formula & space group & method & remark & result & observed \\
\hline
Pd$_{2}$NiGe$_{4}$ (palladium nickel germanide) & R$\bar{3}$m & DFT-HSE06 & - & formation energy per atom -0.3 eV/atom & - \\
trigonal Se & P3121 & rVV10 & doubtful & lattice contribution to the thermal conductivity normal to the c axis at room temperature 1.520 W/mK & thermal conductivity 1.3 W/(m K) (in the basal plane, 300 K, compiled reference value) \\